{"formula": "Ga2In2Zr4Cs", "sg": "Cmmm", "xc": "r²SCAN", "total magnetic moment per atom [μB per atom]": 0.00}
{"formula": "LaKCs2H6", "sg": "Fm-3m", "xc": "HSE", "total magnetic moment per atom [μB per atom]": 0.00}
{"formula": "nickel pernitride", "sg": "Pnnm", "xc": "r²SCAN", "mass density [g/cm3]": 5.96, "crystal binding energy relative to isolated atoms [eV per atom]": 4.59, "total DOS at the Fermi energy [per eV per atom]": 0.19}
{"formula": "γ-silver tungsten oxide", "sg": "Fd-3m", "observed": "band gap = 3.21 eV (powder, diffuse reflectance)", "xc": "HSE", "calculated bandgap energy [eV]": 3.30}
{"formula": "KIr3O6", "sg": "P63/m", "case": "(0001) surface", "xc": "r²SCAN", "r2SCAN-calculated energy of nondissociative adsorption of H2 [eV]": -0.11}
{"formula": "Zr2CN", "sg": "R-3m", "xc": "r²SCAN", "average volume per atom [Å³ per atom]": 12.6}
{"formula": "ordered Mg0.5Zn0.5O", "sg": "Pna21", "xc": "r2SCAN+rVV10", "mass density [g/cm3]": 4.31, "energy relative to competing phases [meV atom⁻¹]": 64, "crystal binding energy relative to isolated atoms [eV per atom]": 4.57}
{"formula": "Ga3Y12O5 (110)", "sg": "Ia-3d", "xc": "r²SCAN", "remark": "on (110), next to Y", "kinetic barrier to dissociation of surface-bound H2 with the r2SCAN meta-GGA [eV]": 0.08, "r²SCAN co-adsorption energy of adjacent H2 fragments [eV]": -1.97, "r2SCAN transition-state energy for H2 dissociation [eV]": -0.09}
{"formula": "Cu6IrO8", "sg": "P2/m", "xc": "r²SCAN", "shear elastic modulus [GPa]": 25, "Young modulus [GPa]": 65}
{"formula": "Al2Li3O4", "sg": "P-3m1", "xc": "r²SCAN", "mass density [g/cm3]": 2.80, "energy relative to competing phases [meV atom⁻¹]": 40, "crystal binding energy relative to isolated atoms [eV per atom]": 5.20, "total DOS at the Fermi energy [per eV per atom]": 0.04}
{"formula": "lanthanum", "sg": "Pm-3n", "observed": "La (P63/mmc): cohesive energy = 423 kJ/mol (enthalpy of atomisation); La (hexagonal close packed, P63/mmc): density = 6.145 g/cm³ (298 K)", "xc": "r2SCAN+rVV10", "mass density [g/cm3]": 6.55, "energy relative to competing phases [meV atom⁻¹]": 144, "crystal binding energy relative to isolated atoms [eV per atom]": 4.10}
{"formula": "Ni23Fe24Zr", "sg": "Fmmm", "xc": "GGA-PBEsol", "E_form [eV per atom]": -0.02}
{"formula": "copper aluminum telluride", "sg": "I-42d", "xc": "r²SCAN", "bulk modulus K [GPa]": 56}
{"formula": "Y3Zn4Si4", "sg": "Immm", "xc": "r²SCAN", "mass density [g/cm3]": 5.28, "energy relative to competing phases [meV atom⁻¹]": 7, "crystal binding energy relative to isolated atoms [eV per atom]": 3.96, "total DOS at the Fermi energy [per eV per atom]": 0.26}
{"formula": "CaSrKNF2", "sg": "P3m1", "xc": "derived from HSE06, and from the study of doping limits (r2SCAN, against HSE06's band edges)", "separation of the n-type and p-type Fermi-level pinning energies [eV]": 0.70}
{"formula": "Mo15W16Sb", "sg": "Immm", "xc": "r²SCAN", "shear elastic modulus [GPa]": 139, "Young modulus [GPa]": 359}